Task: estimate the hybrid DFT (HSE06) result for the (010) surface of Sc5HfN6 in C2/m (9.5 Å film).
Answer: vacuum work function 2.1 eV

Task: estimate the hybrid DFT (HSE06) result for AlGaMgSSe2Te in P1.
Answer: G_VRH 19.69 GPa, E_VRH 52.04 GPa, mixing energy relative to MgGaAlSe2Te2 and MgGaAlSe2S2 in the C2 structure 8.753 meV/atom, Poisson's ratio (Hill) 0.321, longitudinal sound speed in the polycrystalline material 4.356 km/s and transverse elastic wave velocity in the polycrystal 2.235 km/s

Q: What does DFT-PBEsol give for AlCoTa in P-62m?
A: The formation energy from the elements is -0.4 eV/atom.

Task: estimate the DFT-PBEsol result for KI in Fm-3m.
Answer: G_VRH 6.27 GPa, E_VRH 16.15 GPa, elastic stiffness coefficient c11 31.19 GPa, elastic stiffness coefficient c12 3.48 GPa, elastic stiffness coefficient c44 3.44 GPa and Poisson's ratio (Hill) 0.288
Experimentally, it has a shear modulus of 5.8 GPa (polycrystal, 298 K), a Young's modulus of 14 GPa, a C11 of 27.1 GPa (cubic, single crystal, 300 K), a C12 of 4.3 GPa (adiabatic), a C44 of 3.64 GPa (ultrasonic pulse technique) and a Poisson's ratio of 0.29 (isotropic average of measured elastic constants).

Q: What does MACE-MPA-0 (machine-learned potential) give for BiMgO3 in R3?
A: The bulk modulus K is 111 GPa.

Q: What does DFT-PBEsol give for a (010)-oriented film of MnPdTe4 (thickness ≈ 8 Å, indexed as {11-20} in the underlying hexagonal cell)?
A: The vacuum work function is 4.7 eV.

Task: estimate the DFT (LDA) result for ScV2 in I4/mmm.
Answer: DOS near EF (about ±0.2 eV) 0.978 states/eV per atom and ⟨vF⟩ 2.712 10⁵ m/s

Task: estimate the DFT-PBEsol result for Fe_Al in Al3In2RhY3 in P31m (1/9 substitution).
Answer: substitution energy 1.8 eV